Computed values

formula & space group & theory & result & lab value \\
\hline
YPtSb (yttrium platinum antimonide) & F$\bar{4}$3m & SCAN & formation energy per atom -1.47 eV/atom & - \\
spinel cadmium indium oxide & - & vdW-DF-cx & a 9.208 Å & a = 9.165 Å (spinel) \\
fersmite (calcium metaniobate) & - & HSE06+D3 & formation energy per atom -2.97 eV/atom & formation enthalpy = -2664 kJ/mol (powder, 298.15 K) \\
zinc-blende copper monobromide & - & r2SCAN+D4 & orientation-averaged shear modulus G 11.0 GPa; polycrystalline Young's modulus E 30.7 GPa; ν$_{iso}$ 0.402; C$_{11}$ 60.0 GPa; C$_{12}$ 48.1 GPa; C$_{13}$ 48.1 GPa & C11 = 43.5 GPa, C12 = 34.9 GPa \\
CrF$_3$ (chromic fluoride) & R$\bar{3}$c & r2SCAN-L & volume per atom 11.8 A^3/atom & - \\
bcc elemental sodium & - & SCAN & orientation-averaged shear modulus G 2.59 GPa; polycrystalline Young's modulus E 6.94 GPa; ν$_{iso}$ 0.342; C$_{11}$ 8.2 GPa; C$_{12}$ 6.8 GPa; C$_{13}$ 6.8 GPa & shear modulus = 2.53 GPa, Young's modulus = 6.8 GPa (bcc), Poisson's ratio = 0.34 (bcc, 298 K, annealed), C11 = 7.3 GPa (cubic, single crystal, 298 K, adiabatic), C12 = 6.33 GPa (single crystal, 298 K) \\
B1 magnesium monoxide & - & DFT-r2SCAN & a 4.195 Å & a = 4.213 Å (bulk) \\
C15 LaPt2 & Fd-3m & r2SCAN0 & magnetization M 0.00 μB/atom & - \\